At the r²SCAN level, Zr2TiN in P63/mmc (remark: the magnetic order is undecided) shows a maximum atomic magnetic moment μ_max of 0.22 Bohr magnetons, a magnetisation μ0M of 0.00 T, a magnitude of the spin polarisation P at the Fermi energy of 0.00 % and an E(lowest non-FM order) − E(FM) of -1 meV per magnetic atom. According to r²SCAN, ordered Zr0.5Ti1.5Ge in I4mm has a maximum atomic magnetic moment μ_max of 0.72 Bohr magnetons, a magnetisation μ0M of 0.00 T, a magnitude of the spin polarisation P at the Fermi energy of 0.00 % and an E(lowest non-FM order) − E(FM) of -9 meV per magnetic atom. According to HSE06, Cu2SeBr in I-42d has a maximum atomic magnetic moment μ_max of 0.26 Bohr magnetons and a magnetisation μ0M of 0.13 T. According to r²SCAN+U, La4MgMo2O12 in P-1 has a maximum atomic magnetic moment μ_max of 0.49 Bohr magnetons, a magnetisation μ0M of 0.00 T and an E(lowest non-FM order) − E(FM) of -1 meV per magnetic atom. According to r²SCAN+U, RbCrV2O7 in P2_1/c has a maximum atomic magnetic moment μ_max of 2.35 Bohr magnetons, a magnetisation μ0M of 0.00 T and an E(lowest non-FM order) − E(FM) of -1 meV per magnetic atom. According to r²SCAN, RuAs2O6 in P42/mnm (remark: the magnetic order is undecided) has a maximum atomic magnetic moment μ_max of 0.62 Bohr magnetons, a magnetisation μ0M of 0.00 T, a magnitude of the spin polarisation P at the Fermi energy of 0.00 % and an E(lowest non-FM order) − E(FM) of -4 meV per magnetic atom. At the r²SCANh level, α-manganese molybdate shows a maximum atomic magnetic moment μ_max of 4.15 Bohr magnetons, a magnetisation μ0M of 0.00 T and an E(lowest non-FM order) − E(FM) of -8 meV per magnetic atom. According to r²SCAN, LuCu2O4 in I41/a has a maximum atomic magnetic moment μ_max of 0.57 Bohr magnetons and a magnetisation μ0M of 0.00 T. According to r²SCAN, ZnSc4N3 in P6_3/mmc (remark: the magnetic order is undecided) has a maximum atomic magnetic moment μ_max of 0.04 Bohr magnetons, a magnetisation μ0M of 0.03 T, a magnitude of the spin polarisation P at the Fermi energy of 42 % and an E(lowest non-FM order) − E(FM) of 1 meV per magnetic atom. According to r²SCAN+U, rutile-type chromium dioxide has a maximum atomic magnetic moment μ_max of 1.91 Bohr magnetons, a magnetisation μ0M of 0.82 T, a magnitude of the spin polarisation P at the Fermi energy of 100 % and an E(lowest non-FM order) − E(FM) of 167 meV per magnetic atom. In experiments on it, the saturation magnetisation is 0.647 T (rutile, 293 K). According to r²SCAN, CuZnW2O8 in P-1 (remark: the magnetic order is undecided) has a maximum atomic magnetic moment μ_max of 0.70 Bohr magnetons, a magnetisation μ0M of 0.09 T and an E(lowest non-FM order) − E(FM) of -1 meV per magnetic atom. At the r²SCAN level, Fe3Ga2 in R-3m shows a maximum atomic magnetic moment μ_max of 2.42 Bohr magnetons, a magnetisation μ0M of 1.11 T, a magnitude of the spin polarisation P at the Fermi energy of 35 % and an E(lowest non-FM order) − E(FM) of 13 meV per magnetic atom. According to r²SCAN, ZnMnSi2O6 in C2/c has a maximum atomic magnetic moment μ_max of 4.19 Bohr magnetons, a magnetisation μ0M of 0.00 T and an E(lowest non-FM order) − E(FM) of -2 meV per magnetic atom. According to r²SCAN, Ti3Au4 in I4/mmm (remark: the magnetic order is undecided) has a maximum atomic magnetic moment μ_max of 0.53 Bohr magnetons, a magnetisation μ0M of 0.06 T, a magnitude of the spin polarisation P at the Fermi energy of 0.00 % and an E(lowest non-FM order) − E(FM) of 1 meV per magnetic atom. According to r²SCAN+U, Na5Fe3Sb2O10 in P1 (remark: the magnetic order is undecided) has a maximum atomic magnetic moment μ_max of 3.43 Bohr magnetons, a magnetisation μ0M of 0.20 T and an E(lowest non-FM order) − E(FM) of -14 meV per magnetic atom. According to r²SCAN+U, Mg6VO8 in Fm-3m (remark: the magnetic order is undecided) has a maximum atomic magnetic moment μ_max of 0.80 Bohr magnetons, a magnetisation μ0M of 0.08 T and an E(lowest non-FM order) − E(FM) of 0.0 meV per magnetic atom. At the r²SCAN level, SrRu2Zn2B in P4/mmm (remark: the magnetic order is undecided) shows a maximum atomic magnetic moment μ_max of 0.25 Bohr magnetons, a magnetisation μ0M of 0.07 T, a magnitude of the spin polarisation P at the Fermi energy of 33 % and an E(lowest non-FM order) − E(FM) of 0.0 meV per magnetic atom. According to r²SCAN, Mn2FeTaO6 in R3 has a maximum atomic magnetic moment μ_max of 4.03 Bohr magnetons, a magnetisation μ0M of 0.52 T and an E(lowest non-FM order) − E(FM) of -197 meV per magnetic atom. At the r²SCAN+U level, gamma-Fe2WO6 shows a maximum atomic magnetic moment μ_max of 3.96 Bohr magnetons, a magnetisation μ0M of 0.00 T and an E(lowest non-FM order) − E(FM) of -97 meV per magnetic atom. According to r²SCAN, YHfSn in P4/nmm (remark: the magnetic order is undecided) has a maximum atomic magnetic moment μ_max of 0.07 Bohr magnetons, a magnetisation μ0M of 0.01 T, a magnitude of the spin polarisation P at the Fermi energy of 14 % and an E(lowest non-FM order) − E(FM) of 0.0 meV per magnetic atom. According to r²SCAN, Mn3Co20B6 in Fm-3m has a maximum atomic magnetic moment μ_max of 3.48 Bohr magnetons, a magnetisation μ0M of 1.55 T and an E(lowest non-FM order) − E(FM) of 26 meV per magnetic atom. Experimentally, Mn3Co20B6 (alloy, Fm-3m) has a saturation moment per atom of 0.6931 μB (6 K, SQUID magnetometry). According to r²SCAN, palladium metaarsenate in P-31m has a maximum atomic magnetic moment μ_max of 1.36 Bohr magnetons, a magnetisation μ0M of 0.00 T and an E(lowest non-FM order) − E(FM) of -49 meV per magnetic atom. When it is measured, the ordered moment is 1.92 μB (for Pd, at 5 K, by neutron diffraction, on a powder). According to r²SCAN, ScMnGe in P-62m has a maximum atomic magnetic moment μ_max of 3.55 Bohr magnetons, a magnetisation μ0M of 0.00 T, a magnitude of the spin polarisation P at the Fermi energy of 0.00 % and an E(lowest non-FM order) − E(FM) of -54 meV per magnetic atom. According to r²SCAN, Mn3Co4Ge in I4/mmm has a maximum atomic magnetic moment μ_max of 3.08 Bohr magnetons, a magnetisation μ0M of 1.65 T, a magnitude of the spin polarisation P at the Fermi energy of 92 % and an E(lowest non-FM order) − E(FM) of 106 meV per magnetic atom.